Computed values

compound	symmetry	case	experiment	theory	remark	result
Tb2BiO2	I4/mmm, tetragonal	+3% biaxial strain in the (100) plane, other dimensions held	-	DFT-PBE	-	electronic density of states near the Fermi level (within about 0.2 eV) 1.702 states/eV per atom; spin polarisation in the vicinity of the Fermi level -92.40 %; largest local spin magnetic moment μ_spin 5.735 μ_B; average in-plane stress (σ_xx + σ_yy)/2 (tensile > 0) 3.094 GPa
VSSe	-	sheet	-	DFT (LDA)	doubtful	WF 5.02 eV
FeCo2Te4	C2/m, monoclinic	-	-	DFT-PBE	-	shortest Te–neighbor distance in the first coordination shell 2.537 Å; longest Te bond length in the first coordination shell 2.649 Å
Mg3Zn3Al4N8	C2, monoclinic	+3% uniaxial strain along [010], other dimensions held	-	DFT (r2SCAN)	-	strain energy 9.034 meV per atom; uniaxial tensile stress (negative in compression) 8.534 GPa
ZnSnO3	C2/m, monoclinic	+3% uniaxial strain along [001]	-	DFT (LDA)	-	longest Zn bond length in the first coordination shell 1.996 Å; mean transverse normal strain -0.939 %
Al3P2As	P3m1, trigonal	+0.75% biaxial strain in the (10-10) plane	-	DFT-PBEsol	-	strain energy 1.125 meV per atom; average in-plane stress (σ_xx + σ_yy)/2 (tensile > 0) 1.176 GPa
CsScBr2Cl	P4/mmm, tetragonal	+2.25% biaxial strain in the (110) plane	-	PET-MAD-S 1.6 (machine-learned potential)	-	strain energy 5.172 meV per atom; average in-plane stress (σ_xx + σ_yy)/2 (tensile > 0) 1.184 GPa
La2FeNiGa4	Amm2	+3.6% biaxial strain in the (001) plane	-	DFT-PBE	-	electronic density of states near the Fermi level (within about 0.2 eV) 0.745 states/eV per atom; spin polarisation in the vicinity of the Fermi level -1.21 %; largest local spin magnetic moment μ_spin 2.140 μ_B; strain energy 20.16 meV per atom; average in-plane stress (σ_xx + σ_yy)/2 (tensile > 0) 4.398 GPa
ScTaH2	Pmmm, orthorhombic	-0.75% biaxial strain in the (001) plane	-	DFT-PBEsol	-	longest Ta bond length in the first coordination shell 1.898 Å; ε_⊥ (normal to the (001) plane) 0.617 %
Ba3Al2Si2	Immm, orthorhombic	+2% biaxial strain in the (010) plane	unstrained Ba3Al2Si2 (Immm): volume = 29.86 Å³/atom (diffraction)	DFT-PBEsol	-	mean atomic volume 31.1 Å^3/atom
cubic perovskite BaTiO3	-	-0.5% uniaxial strain along [110]	unstrained BaTiO3 (P4mm): electron mass = 6.5 m_e	DFT-PBEsol	-	average electron effective mass 0.57 m₀
B2 TiRu	Pm-3m, cubic	at 5 GPa	TiRu (Pm-3m) at ambient pressure: volume = 14.47 Å³/atom (diffraction)	PET-OMat-S (machine-learned potential)	-	mean atomic volume 14.3 Å^3/atom
LiMnOS	R3m, rhombohedral	at 8 GPa	-	DFT-PBEsol	-	cell parameter a 2.951 Å; c 16.27 Å; density 4.462 g/cc; average nearest-neighbour interatomic distance 2.036 Å; average nearest-neighbor distance at the 6-coordinate Mn site 2.122 Å
ferroelectric LiNbO3	R3c, rhombohedral	-	optical gap = 3.7 eV (single crystal)	PBE0@PBE	-	calculated bandgap energy 6.16 eV
Cs4V2S5	Cm, monoclinic	-	-	optB88-vdW	-	magnetic moment 0.36 μ_B/atom
Ga5AlSb6	P3m1, trigonal	at 1.5 GPa	-	r2SCAN+rVV10	-	reciprocal of the direction-averaged inverse hole effective mass 0.091 m₀